First-principles data

formula  space group  case  experimental value  theory  remark  result
trigonal Mg$_6$Sn$_2$O  P$\bar{3}$m1, trigonal  -  -  sX-LDA  -  calculated band gap 0.0 eV
Cs2MgCl4  I4/mmm  -  Cs2MgCl4 (Pnma): volume 34.72 Å³/atom (diffraction)  HSE  -  volume 32 Å³/atom
tetragonal Zr$_2$AuAg  P4/mmm, tetragonal  (110) surface, thickness t = 8.6 Å  -  WC  -  density of states within about 0.2 eV of the Fermi level 1.278 states/eV per atom
monoclinic MgCd$_2$STe$_2$  Cm, monoclinic  (010) surface, thickness t = 11.0 Å  -  PBEsol+D3(BJ)  -  electron affinity 3.7 eV
trigonal Rh$_5$Co$_8$Ni$_3$  P3m1, trigonal  -  -  optB88-vdW  -  density of states within about 0.4 eV of the Fermi level 1.223 states/eV per atom; spin polarisation near the Fermi level -29.17 %; largest spin moment on one atom 1.772 μB
monoclinic Ba$_2$CN$_2$BrI  Cm, monoclinic  neutral N-on-Br antisite, supercell of 28 atoms  -  HSE  doubtful  largest spin moment on one atom 1.810 μB
tetragonal TaNb$_{14}$Rh  P4/mmm, tetragonal  neutral Nb vacancy (site 2 of 5), supercell size: 32 atoms, reference: pure elements  -  PET-OMat-S (machine-learned potential)  -  defect formation energy 2.4 eV
trigonal PtAs  P$\bar{3}$m1, trigonal  neutral As vacancy, supercell of 36 atoms  -  r²SCAN  -  mean outward shift of the defect site's first shell of neighbours -0.681 Å; largest shift of a host atom 1.217 Å
Hf$_2$VS$_4$Te$_2$  -  neutral S vacancy (next to 1 Hf and 2 V) in a sheet, supercell of 27 atoms  -  r²SCAN  -  density of states within about 0.4 eV of the Fermi level 0.221 states/eV per atom; spin polarisation near the Fermi level 61.52 %; net spin moment of the cell 6.353 μB; largest spin moment on one atom 1.952 μB
rhombohedral Pt$_2$Cu$_3$Al$_2$  R3m, rhombohedral  -  -  EAM (force field)  doubtful: it relaxed to a cell whose proportions differ from the given one's by over 8%  volume 14 Å³/atom
monoclinic WP$_4$  C2/c, monoclinic  (001) surface, thickness t = 5.4 Å  -  rMS-RPBEl  -  work function 5.0 eV
monoclinic BaPtAs$_2$O$_8$  C2/m, monoclinic  Sb substituting for As, 1/6 substitution  -  RS-DDH  -  calculated widest gap near the Fermi level 4.241 eV; calculated gap between filled and empty levels 4.241 eV